{"compound": "Cu3Ti-type Cu3Sn", "method": "PBEsol", "ΔE_f [eV per atom]": -0.02, "experimental value": "formation enthalpy = -32.8 kJ/mol (orthorhombic Cu3Ti type)"}
{"compound": "Sn2Ge3Se5", "space_group": "C2/m", "system": "+2% biaxial strain in the (001) plane", "method": "PBEsol", "maximum first-shell bond length around tin [Å]": 2.994, "strain component in the direction normal to (001) [%]": -1.376}
{"compound": "hexagonal diamond Si", "space_group": "P6_3/mmc, No. 194", "method": "Tersoff (force field)", "wavenumber of the lowest-lying optical phonon at the Brillouin zone centre (negative if imaginary) [cm⁻¹]": 155.7}
{"compound": "orthorhombic vanadium niobium oxide VNbO4", "space_group": "Cmmm, No. 65", "system": "+1% biaxial strain in the (100) plane", "method": "PBE", "cell length a [Å]": 6.601, "lattice parameter b [Å]": 6.798, "lattice parameter c [Å]": 3.032, "theoretical density [g/cc]": 5.074, "mean NN distance [Å]": 2.006, "smallest first-neighbour distance of vanadium [Å]": 1.995}
{"compound": "tetragonal ordered Sn0.5Ge0.5O", "space_group": "P4mm, No. 99", "method": "LDA", "direction-averaged hole mass m_h (harmonic mean) [m_e]": 1.339}
{"compound": "Bi5SbSeTe8", "system": "two-dimensional crystal, +1.5% uniaxial strain along a shortest lattice vector, other dimensions held", "method": "PBEsol", "mean NN distance [Å]": 3.044, "thickness t measured between outermost atomic centres [Å]": 7.418, "smallest first-neighbour distance of antimony [Å]": 2.949, "maximum first-shell bond length around antimony [Å]": 3.157}
{"compound": "Hf2V2CN3", "space_group": "C2/m", "system": "+3% biaxial strain in the (100) plane", "method": "RPBE", "density of states N(E) averaged over approximately E_F ± 0.2 eV [states/eV per atom]": 0.590}
{"compound": "monoclinic ordered AlP0.25As0.5Sb0.25", "space_group": "Cm, No. 8", "system": "on the lattice of Ga4PAs2Sb", "method": "PBE", "remark": "without LO-TO splitting", "ω_max(Γ) [cm⁻¹]": 397}
{"compound": "monoclinic Sn2Ge3Si7", "space_group": "Cm, No. 8", "system": "-1.5% uniaxial strain along [001]", "method": "r2SCAN", "V/N [Å3/atom]": 22.6}
{"compound": "hexagonal WSi2", "system": "-2.4% biaxial strain in the (0001) plane", "method": "PBE", "remark": "without LO-TO splitting", "ω_max(Γ) [cm⁻¹]": 440, "experimental value": "WSi2 (I4/mmm): highest zone-centre phonon = 450 cm⁻¹ (film, Raman scattering)"}
{"compound": "monoclinic Ga2AlPAs2", "space_group": "Cm, No. 8", "system": "+1% biaxial strain in the (001) plane", "method": "HSE06@PBE", "theoretical band gap E_g [eV]": 1.98}
{"compound": "hexagonal indium copper aluminum oxide InCuAl2O4", "space_group": "P-6m2, No. 187", "method": "PBE", "V/N [Å3/atom]": 11.2}